First-principles data

We ran PBE0@PBE on Mg₂GeSiO₆ (space group Cc, monoclinic) (ε_[001] = -2.4%, uniaxial) and found that its calculated direct band gap is 6.316 eV.
When HfZr2TiO8 (space group I4/mmm) is calculated with GW (G0W0@r2SCAN), the calculated direct band gap is 3.124 eV and the median of the energy distribution of optical transitions is 9.024 eV.
When Sn₃Ge₄Si₃ (space group Imm2, orthorhombic) is calculated with HSE06, the calculated direct band gap is 0.765 eV.
We ran M08-HX on NaLi₂LaBi₂ (space group P3̄m1, trigonal) and found that its calculated direct band gap is 3.622 eV.
We ran HSE06 on ScBiO₄ (space group Cmmm, orthorhombic) (under 2 GPa pressure) and found that its calculated direct band gap is 2.005 eV and its mh* (harmonic average over directions) is 1.578 m₀.
When Na₂BrI (space group P4/mmm, tetragonal) is calculated with HSE06, the calculated direct band gap is 4.861 eV.
When HfZrO2Se2 (space group Pmm2) (at 4 GPa) is calculated with AM05, the calculated direct band gap is 0.730 eV.
We ran rVV10 on C18H10Cl2O2S2 (space group P-1) (-2.4% uniaxial strain along [100]) and found that its calculated direct band gap is 1.194 eV. Experiment gives unstrained C18H10Cl2O2S2 (P-1) an optical gap of 2.08 eV (295 K, optical spectroscopy).
When AlAsO4 (space group C2221) (-1% biaxial strain in the (001) plane) is calculated with HSE06, the calculated direct band gap is 6.217 eV and the mh* (harmonic average over directions) is 2.730 m₀.
We ran HSE06 on BaScTe₂F (space group P4/mmm, tetragonal) and found that its calculated direct band gap is 0.955 eV.
We ran WC on CdAs₂ (space group I4₁22, tetragonal) and found that its calculated direct band gap is 0.885 eV.
When NaLi2Rh3S6 (space group R-3) is calculated with HSE06, the calculated direct band gap is 2.149 eV and the mh* (harmonic average over directions) is 1.466 m₀.
We ran HSE06 on MgSnP₂O₈ (space group C2/m, monoclinic) ((010)-plane biaxial strain: +1%, cell clamped out of plane) and found that its calculated direct band gap is 4.947 eV.
When Hf₂PtS₂Se₄ (space group Cm, monoclinic) (ε_[001] = +2%, uniaxial) is calculated with evGW0@r2SCAN, the calculated direct band gap is 1.855 eV.
We ran HSE06 on Cu2HgSnSe4 (space group I-4) and found that its calculated direct band gap is 0.428 eV and its mh* (harmonic average over directions) is 0.137 m₀. Experimentally, Cu2HgSnSe4 (tetragonal, I-42m) has a band gap of 0.17 eV.
We ran HSE06+D3(BJ) on C₈H₆N₂O₂S₄ (space group P1̄, triclinic) and found that its calculated direct band gap is 1.984 eV.
We ran rSCAN on MgIn₂Se₂Te₂ (space group C2, monoclinic) (-1.2% (001) biaxial strain) and found that its calculated direct band gap is 1.472 eV.
When Sn₃Si₅ (space group Pmm2, orthorhombic) is calculated with r2SCAN+rVV10 (remark: doubtful: the gap is so narrow that the bands may be crossed or inverted), the calculated direct band gap is 0.062 eV.
We ran r2SCAN on SrB₂PbO₆ (space group R3̄, rhombohedral) (-1.5% (0001) biaxial strain) and found that its calculated direct band gap is 3.229 eV.
We ran QSGW on TiSiO4 (space group I41/a) (+4.5% uniaxial strain along [110]) and found that its calculated direct band gap is 5.029 eV.
We ran HSE06 on LiAgGa2Se4 (space group I-4) and found that its calculated direct band gap is 2.302 eV, its isotropic shear modulus μ (Hill approximation) is 19.78 GPa, its E_Hill is 51.86 GPa, its elastic constant C11 is 64.09 GPa, its elastic constant C12 is 34.29 GPa and its elastic constant C13 is 38.67 GPa. As measured, Li0.5Ag0.5GaSe2 (alloy, I-42d) has a band gap of 2.2 eV.
When C13H10N4S5 (space group C2) is calculated with rVV10, the calculated direct band gap is 0.472 eV.
We ran HISS on PbS (space group R3m, rhombohedral) and found that its calculated direct band gap is 2.613 eV and its mh* (harmonic average over directions) is 0.568 m₀. Measurements on PbS (Fm-3m) find a hole mass of 0.1 m_e (approximate). Measurements on PbS (rocksalt, Fm-3m) find a smallest direct gap of 0.41 eV (300 K).
When HfZrSi4C6 (space group Cm) (+2% biaxial strain in the (001) plane, other dimensions held) is calculated with GW (G0W0@r2SCAN), the calculated direct band gap is 1.087 eV.
We ran GLLB-SC on M-carbon (C) and found that its calculated direct band gap is 5.588 eV. When C (diamond, Fd-3m) is measured, the smallest direct gap is 7.02 eV (single crystal, 295 K, type IIb, optical).
We ran HSE06+D3(BJ) on C2H4O2SSe (space group Pc) and found that its calculated direct band gap is 4.557 eV and its mh* (harmonic average over directions) is 1.565 m₀.
When ScF3 (space group P63/mmc) is calculated with HSE06, the calculated direct band gap is 7.503 eV and the mh* (harmonic average over directions) is 2.127 m₀.
When KLuTe₂ (space group R3̄m, rhombohedral) (at the lattice parameters of KGdTe₂) is calculated with r2SCAN, the calculated direct band gap is 2.768 eV.
When CBrN (space group Pmmn, orthorhombic) (-0.8% (010) biaxial strain) is calculated with DD-r2SCANH, the calculated direct band gap is 8.660 eV.
When C₁₂H₁₀Cl₂CdN₂O₄ (space group P1̄, triclinic) is calculated with DD-RSH-CAM, the calculated direct band gap is 6.044 eV.
We ran PBEsol0 on NaCu₇O₄ (space group C2/m, monoclinic) and found that its calculated direct band gap is 3.037 eV.
When CuBS₂ (space group P2₁, monoclinic) (ε_[001] = -0.75%, uniaxial) is calculated with v2-sregTM, the calculated direct band gap is 1.250 eV. In experiments on unstrained CuBS2 (I-42d), the band gap is 3.61 eV (powder, UV-Vis diffuse reflectance).